First-principles data

Compound & Symmetry & System & Theory & Remark & Highest phonon wavenumber at q = 0 (without LO–TO splitting) [cm-1] & measured \\
\hline
BN & P6̄m2, no. 187 & -4.5% [11̄00] uniaxial strain, lateral dimensions fixed & r²SCAN+rVV10 & without LO-TO splitting & 1527 & unstrained BN (hexagonal, AA' stacking, P63/mmc): highest zone-centre phonon = 1366 cm⁻¹ (Raman spectroscopy) \\